Computed values

Q: What does HSE give for Pb1 Se1 Te2 Zn2 (#156)?
A: The computed direct gap Eg,dir is 1.646 eV.

Task: estimate the r²SCAN result for Sr2MgCd3Sb2Bi2 (Cm).
Answer: computed direct gap Eg,dir 0.386 eV

Task: estimate the HSE result for Al4 As1 N1 P2 (#6).
Answer: computed direct gap Eg,dir 0.424 eV

Task: estimate the HSE result for Ba3 Ga2 O6 (#139) (at a pressure of 10 GPa).
Answer: computed direct gap Eg,dir 3.220 eV

Task: estimate the r2SCAN+D3(BJ)-ATM result for C4H10N4S2 (#2) (at a pressure of 4 GPa).
Answer: computed direct gap Eg,dir 3.617 eV

Q: What does HSE give for MgHfPb2O6 (F-43m)?
A: The computed direct gap Eg,dir is 2.681 eV and the median ħω of optical transitions is 8.089 eV.

Q: What does r2SCAN+rVV10 give for coronene (C24H12) (at a pressure of 6 GPa) (remark: doubtful: the cell isn't fully relaxed)?
A: The computed direct gap Eg,dir is 2.357 eV.
In experiments on C24H12 (P21/c), the optical gap is 2.8 eV (film, 100 nm, electron energy-loss spectroscopy).

Q: What does r2SCANh give for As1 Br1 C1 (#160) (ε_biax = -1% in the (0001) plane)?
A: The computed direct gap Eg,dir is 3.984 eV.

Q: What does HSE give for F6 Hg2 Mg1 (#162)?
A: The computed direct gap Eg,dir is 4.032 eV.

Task: estimate the DFT-LDA result for N (#136).
Answer: computed direct gap Eg,dir 6.588 eV
Experiment gives N2 (Pa-3) an optical gap of 8.5 eV (film, 6 K, VUV absorption).

Task: estimate the GGA-PBEsol result for SnGe2SiSe8 (P-4).
Answer: computed direct gap Eg,dir 1.401 eV

Q: What does r2SCAN+D3(BJ)-ATM give for C6H14N4O4S2 (P-1)?
A: The computed direct gap Eg,dir is 2.720 eV.

Task: estimate the HSE result for Li3NbO4 (I-42m).
Answer: computed direct gap Eg,dir 7.093 eV and orientationally averaged effective hole mass (harmonic average) 1.987 m_e

Task: estimate the PBE0-1/3 result for Hf2 S5 Se3 Sn2 (#156).
Answer: computed direct gap Eg,dir 3.402 eV

Q: What does HSE give for Hg2 Pb3 S6 Sn1 (#156)?
A: The computed direct gap Eg,dir is 0.816 eV.

Task: estimate the HSE result for Ga3Al2N3As2 (Cm).
Answer: computed direct gap Eg,dir 0.283 eV